First-principles data

TiW6 [Fmmm]
functional: GGA-PBE
DOS within ~0.2 eV of E$_{F}$: 0.620 states/eV per atom

ordered Mo$_{0.25}$W$_{0.75}$ [Fm$\bar{3}$m]
functional: GGA-PBEsol
DOS within ~0.2 eV of E$_{F}$: 0.515 states/eV per atom
average Fermi velocity: 5.271 10⁵ m/s

lanthanum lutetium oxide [Pnma], +0.8% (010) biaxial strain
functional: MACE-MPA-0 (machine-learned potential)
volume: 15 Å³/atom

ordered Mg$_{2}$Ge$_{0.5}$Si$_{0.5}$O$_{4}$ [P3m1], under uniaxial strain of +0.8% in the [0001] direction
functional: r²SCAN
mean transverse normal strain: -0.191 %

ScInN2 [P4/mmm], -1% uniaxial strain along [110]
functional: DFT-LDA
E$_{strained}$ − E$_{unstrained}$: 1.090 meV/atom
uniaxial stress (tension positive): -3.034 GPa

ordered Cd$_{0.2}$Hg$_{0.8}$S [I$\bar{4}$m2]
functional: SevenNet-0+D3(BJ) (machine-learned potential)
B$_{0}$: 54 GPa

Cl$_{12}$InK$_{4}$Ta [R$\bar{3}$m], +3% (0001) biaxial strain
functional: GGA-PBEsol
remark: doubtful
electron band mass: 2.10 m_e

K$_{2}$Mn$_{2}$O$_{3}$ [P2$_{1}$/c], -0.75% (100) biaxial strain
functional: DFT-LDA
net magnetic moment μ: 1.4 Bohr magnetons per atom

GeSi3 [P-4m2], -4.5% biaxial strain in the (001) plane, other dimensions held
functional: HSE
calculated energy gap: 0.5 eV

TiSnS4, sheet
functional: GGA-PBE
EA: 6.3 eV

In$_{2}$LaSn [P4/mmm], at the lattice parameters of LaSnPb$_{2}$
functional: GGA-PBE
remark: doubtful
DOS within ~0.2 eV of E$_{F}$: 0.703 states/eV per atom
average Fermi velocity: 4.941 10⁵ m/s

FeS$_{4}$Ta [Cmmm], +1% biaxial (001) strain at constant perpendicular cell length
functional: GGA-PBE
net magnetic moment μ: 0.0 Bohr magnetons per atom

CoNi$_{4}$Si$_{10}$ [R$\bar{3}$m], under uniaxial strain of -1% in the [0001] direction
functional: DFT-LDA
volume: 12 Å³/atom

ordered Hf$_{0.5}$Zr$_{0.5}$O$_{2}$ [I4$_{1}$/a], under uniaxial strain of +1.6% in the [001] direction
functional: GGA-PBE
E$_{strained}$ − E$_{unstrained}$: 2.011 meV/atom
uniaxial stress (tension positive): 3.701 GPa

GeBiSbTe4, nanosheet
functional: GGA-PBEsol
remark: doubtful
EA: 4.8 eV

ordered In$_{0.5}$Ga$_{0.5}$P [P3m1], under uniaxial strain of -1.6% in the [0001] direction
functional: PBE0@PBE
calculated energy gap: 2.0 eV
experiment: In0.5Ga0.5P (phase not stated): band gap 1.83 eV (p-type layer in tandem cell)

GaNaSe$_{2}$ [I4/mcm]
functional: PET-OMat-S (machine-learned potential)
VRH shear modulus G: 9.44 GPa
Young's modulus E in the Hill approximation: 25.22 GPa
Poisson's ratio (Voigt–Reuss–Hill average): 0.336
polycrystalline longitudinal sound velocity: 2.964 km s⁻¹
shear sound speed (polycrystalline): 1.474 km s⁻¹
Debye characteristic temperature from elastic data: 170.9 K

Zn3PAs [Cmme], at 16 GPa
functional: GGA-PBEsol
DOS within ~0.2 eV of E$_{F}$: 0.162 states/eV per atom

TiFePt3Ni3 [P-4m2]
functional: GGA-PBE
density: 13.42 g/cm³
mean distance to the closest neighbouring atom: 2.615 Å
length of lattice vector a: 3.774 Å
lattice parameter c: 7.515 Å
mean Ti-site bond distance (CN = 12): 2.709 Å

ordered Sn$_{0.25}$Si$_{0.75}$O$_{2}$ [C2/m]
functional: PET-MAD-S 1.6 (machine-learned potential)
volume: 9 Å³/atom

gallium arsenide [P6$_{3}$/mmc]
functional: GFN1-xTB (tight binding)
remark: without LO-TO splitting
highest-frequency Γ mode without LO–TO splitting: 144 cm⁻¹
experiment: GaAs (F-43m): highest zone-centre phonon 268.2 cm⁻¹ (far-infrared ellipsometry)

MoAl3 [I4/mmm]
functional: EAM (force field)
remark: doubtful: it relaxed to a cell whose proportions differ from the given one's by over 8%
VRH shear modulus G: 20.03 GPa
Young's modulus E in the Hill approximation: 53.51 GPa
elastic tensor component C$_{11}$: 75.55 GPa
elastic tensor component C$_{12}$: 47.50 GPa
elastic tensor component C$_{13}$: 44.49 GPa
elastic tensor component C$_{33}$: 66.25 GPa

ordered Na$_{0.5}$Li$_{0.5}$AgSe [P4mm]
functional: PET-OMat-S (machine-learned potential)
elastic tensor component C$_{11}$: 68.96 GPa
elastic tensor component C$_{12}$: 16.21 GPa
elastic tensor component C$_{13}$: 28.64 GPa
elastic tensor component C$_{33}$: 57.47 GPa
elastic tensor component C$_{44}$: -2.93 GPa

NbO$_{8}$TiW$_{2}$ [P2/m], +3% (010) biaxial strain
functional: GGA-PBEsol
calculated energy gap: 0.0 eV

Cr$_{4}$LiMn$_{3}$O$_{12}$ [Im$\bar{3}$]
functional: PBE+U
length of lattice vector a: 7.414 Å

trigonal selenium
functional: r²SCAN
remark: doubtful: it includes the strain energy of another functional's geometry
energy per atom referenced to the C2/m structure: -222.2 meV/atom

Pt4NiAl3 [P3m1]
functional: GGA-PBEsol
E$_{f}$: -0.6 eV/atom

hcp Ir [P63/mmc], -1% biaxial strain in the (0001) plane
functional: r²SCAN
remark: without LO-TO splitting
highest-frequency Γ mode without LO–TO splitting: 197 cm⁻¹

YAl7N8 [P4/mmm]
functional: GGA-PBEsol
remark: doubtful: the gap is so narrow that the bands may be inverted
harmonic average of the effective mass of holes over crystal directions: 0.625 m_e

Hf$_{3}$Zn [Pmm2]
functional: vdW-DF-cx
E$_{f}$: 0.0 eV/atom

lithium niobite [P6$_{3}$/mmc], -0.5% (11$\bar{2}$0) biaxial strain
functional: GGA-PBE
calculated energy gap: 1.6 eV

Ag$_{3}$Pd$_{3}$Sn$_{2}$ [Pmm2], +2% (001) biaxial strain
functional: MACE-MPA-0 (machine-learned potential)
E$_{strained}$ − E$_{unstrained}$: 4.647 meV/atom
direction-averaged in-plane stress σ$_{ip}$ (positive for tension): 2.009 GPa